At the GGA-PBEsol level, AuPO₄ (space group I-4) (remark: without LO-TO splitting) shows a highest phonon wavenumber at q = 0 (without LO–TO splitting) of 1002 cm⁻¹. According to PET-MAD-S 1.6 (machine-learned potential), NbTe (space group P63/mmc) (remark: without LO-TO splitting) has a highest phonon wavenumber at q = 0 (without LO–TO splitting) of 203 cm⁻¹. When unstrained BN (rhombohedral, ABC stacking, R3m) is measured, the highest zone-centre phonon is 1366 cm⁻¹ (powder, Raman spectroscopy). According to rev-vdW-DF2, r-BN (space group R3m) (+2% biaxial strain in the (0001) plane) (remark: without LO-TO splitting) has a highest phonon wavenumber at q = 0 (without LO–TO splitting) of 1236 cm⁻¹. According to GGA-PBEsol, KIn2Cu3P2 (space group R-3m) (remark: without LO-TO splitting) has a highest phonon wavenumber at q = 0 (without LO–TO splitting) of 353 cm⁻¹.